rhombohedral Cs4KLiGa2F12 (space group R-3m, no. 166) / r2SCAN meta-GGA / mean phonon frequency (Cs) 62 cm-1 / mean phonon frequency (K) 162 cm-1 / mean phonon frequency (Li) 362 cm-1 / mean phonon frequency (Ga) 256 cm-1 / mean phonon frequency (F) 265 cm-1
low-cristobalite GaPO4 / r2SCAN meta-GGA / volume 14.0 Å³ per atom [lab value: volume 13.89 Å³/atom (diffraction)]
Sr2BiInO6 (space group P21/c), at 600 K / r2SCAN meta-GGA / frequency below which heat is carried (50%) 56 cm-1 / frequency below which heat is carried (90%) 241 cm-1
Na5Al(PO4)2F2 (space group P-3) / r2SCAN meta-GGA / rms displacement at 298 K (Na, c) 0.115 Å / rms displacement at 298 K (Na, perpendicular to c) 0.115 Å / rms displacement at 298 K (Al, c) 0.071 Å / rms displacement at 298 K (Al, perpendicular to c) 0.070 Å / rms displacement at 298 K (P, c) 0.072 Å / rms displacement at 298 K (P, perpendicular to c) 0.070 Å